{"formula": "CdI2-type Se2Sn", "case": "+4.5% uniaxial strain along [11-20]", "xc": "r2SCAN+D3(BJ)", "energy relative to the unstrained cell [meV/atom]": 14.46, "uniaxial stress, positive in tension [GPa]": 3.730}
{"formula": "monoclinic Cs2O2S2W", "sg": "C2/c", "case": "-0.75% biaxial strain in the (001) plane", "xc": "r2SCAN-L", "calculated smallest direct gap [eV]": 3.022}
{"formula": "rhombohedral ordered Sn0.4Ge0.2Si0.4", "sg": "R-3m", "case": "+1.6% biaxial strain in the (0001) plane, other dimensions held", "xc": "hybrid DFT (HSE06)", "energy relative to the unstrained cell [meV/atom]": 6.170, "mean in-plane stress, positive in tension [GPa]": 2.293}
{"formula": "Mn2AuGe", "sg": "P4/mmm", "xc": "hybrid DFT (HSE06)", "remark": "without LO-TO splitting", "top optical phonon [cm-1]": 198}
{"formula": "trigonal BaO6P2", "sg": "P-31m", "xc": "PET-MAD-S 1.6 (machine-learned potential)", "volume [Å³/atom]": 11.8, "experimental value": "BaO6P2 (P212121): volume 13.95 Å³/atom (293 K, diffraction)"}
{"formula": "monoclinic NiAg3In2 intermetallic", "sg": "P2/m", "xc": "DFT-PBEsol", "bulk modulus [GPa]": 108}
{"formula": "tetragonal AsLaRu2Si", "sg": "I4mm", "case": "+0.5% biaxial strain in the (001) plane", "xc": "hybrid DFT (HSE06)", "calculated band gap [eV]": 0.00}
{"formula": "MoSi2-type Zr2Pd", "sg": "I4/mmm", "case": "+3% shear strain between [110] and [001]", "xc": "hybrid DFT (HSE06)", "calculated band gap [eV]": 0.00}